Computed values

According to DFT-PBEsol, MnP-type nickel monosilicide (space group Pnma) has an average volume per atom of 11.8 Å^3/atom. As measured, it has a volume of 12.09 Å³/atom (diffraction).

According to DFT (LDA), alpha-beryllium sulfate ((001) in-plane biaxial strain of -2%) has an average volume per atom of 10.9 Å^3/atom. Experiment gives unstrained BeSO4 (I-4) a volume of 11.59 Å³/atom (diffraction).

According to GFN1-xTB (tight binding), cubic gallium phosphide ((111) in-plane biaxial strain of -3%) has an average volume per atom of 21.5 Å^3/atom. As measured, unstrained GaP (F-43m) has a volume of 20.24 Å³/atom (diffraction).

At the PET-OMat-S (machine-learned potential) level, L12 ScAl3 (space group Pm-3m) (+1.6% biaxial strain in the (111) plane) shows an average volume per atom of 17.7 Å^3/atom.

At the GFN1-xTB (tight binding) level, platinum(II) sulfide (space group P4_2/mmc) (uniaxial [001] strain of +1.5%) (remark: doubtful: it relaxed to a cell whose proportions differ from the given one's by over 8%) shows an average volume per atom of 18.6 Å^3/atom. Experimentally, unstrained PtS (P42/mmc) has a volume of 18.36 Å³/atom (diffraction).

According to DFT-PBEsol, cubic zinc telluride (1 GPa) has an average volume per atom of 27.4 Å^3/atom. Experimentally, ZnTe (F-43m) at ambient pressure has a volume of 28.22 Å³/atom (diffraction).

At the PW91 level, Ti2GaC MAX phase (space group P63/mmc) shows an average volume per atom of 13.8 Å^3/atom.

According to DFT-PBEsol, Li2AgAu (space group Fm-3m) has an average volume per atom of 14.6 Å^3/atom.